DFT results

We ran r2SCAN on TaTi3V2Cu2 (space group Pmm2) and found that its volume is 14.6 Å³/atom.
We ran HSE06 on Ag2HgSnSe2Te2 (space group Fmm2) and found that its volume is 31.2 Å³/atom.
When V3Zn6Al2Ga (space group C2/m) (at 6 GPa) is calculated with r2SCAN+D3(BJ), the volume is 12.9 Å³/atom.
We ran LDA+U on YCuOTe (space group P4/nmm) and found that its volume is 17.5 Å³/atom.
When Ga2Al2BAs5 (space group R3m) (+1% (10-10) biaxial strain) is calculated with r2SCAN, the volume is 21.4 Å³/atom.
When Sc2NbGaC (space group P4/mmm) is calculated with HSE06, the volume is 16.7 Å³/atom.
As measured, unstrained Nb (Im-3m) has a volume of 17.98 Å³/atom (diffraction). When Nb (space group Im-3m) (+1% biaxial strain in the (001) plane) is calculated with GFN1-xTB (tight binding), the volume is 19.2 Å³/atom.
We ran r2SCAN on Ba2Y2LiAg3 (space group I4mm) (ε_[001] = -0.5%, uniaxial) and found that its volume is 28.9 Å³/atom.
When Hf4VRu (space group P4/mmm) is calculated with PBEsol (remark: not the ground state), the volume is 18.4 Å³/atom.
We ran rMS-RPBEl on GeSi5C5Sn (space group P3m1) (at 5 GPa) and found that its volume is 12.4 Å³/atom.
When Th4N4BrF3 (space group I4mm) is calculated with PET-MAD-S 1.6 (machine-learned potential), the volume is 17.7 Å³/atom.
When WAu5 (space group Cmmm) is calculated with HSE06, the volume is 17.2 Å³/atom.
We ran BEEF-vdW on CH5NO2 (space group Pc) (at 4 GPa) and found that its volume is 7.9 Å³/atom.
We ran r2SCAN+SOC on Pd2AuSn2 (space group P-3m1) and found that its volume is 19.7 Å³/atom.
When GdCoGe3 (space group Fmm2) is calculated with HSE06, the volume is 17.5 Å³/atom.
We ran WC on Sc2TeS (space group P63/mmc) and found that its volume is 20.2 Å³/atom.